DFT results

PBEsol gives monoclinic InAlO3 (No. 8) a formation energy per atom of -2.21 eV per atom. MS2 gives MnP-type PtGe (No. 62) (remark: doubtful: it includes the strain energy of another functional's geometry) a formation energy per atom of -0.49 eV per atom. Measurements on PtGe (Pnma) find a formation enthalpy of -90.79 kJ/mol (direct synthesis calorimetry). BLYP predicts that infinite-layer SrCoO2 has a formation energy per atom of -2.04 eV per atom. SevenNet-l3i5 (machine-learned potential) predicts that orthorhombic TaWMo2As4 (No. 25) has a formation energy per atom of -0.23 eV per atom. LDA predicts that tetragonal KLiTe (No. 129) (remark: doubtful: it includes the strain energy of another functional's geometry) has a formation energy per atom of -1.12 eV per atom. SevenNet-0 (machine-learned potential) predicts that BNbO4 (I41/amd) has a formation energy per atom of -2.52 eV per atom. SevenNet-l3i5 (machine-learned potential) gives trigonal RuIrCo (No. 156) a formation energy per atom of 0.05 eV per atom. LDA gives monoclinic ordered Si0.5Ge0.5Te0.5S1.5 (No. 3) ((2,2) superlattice) (remark: doubtful: it includes the strain energy of another functional's geometry) a formation energy per atom of -0.38 eV per atom.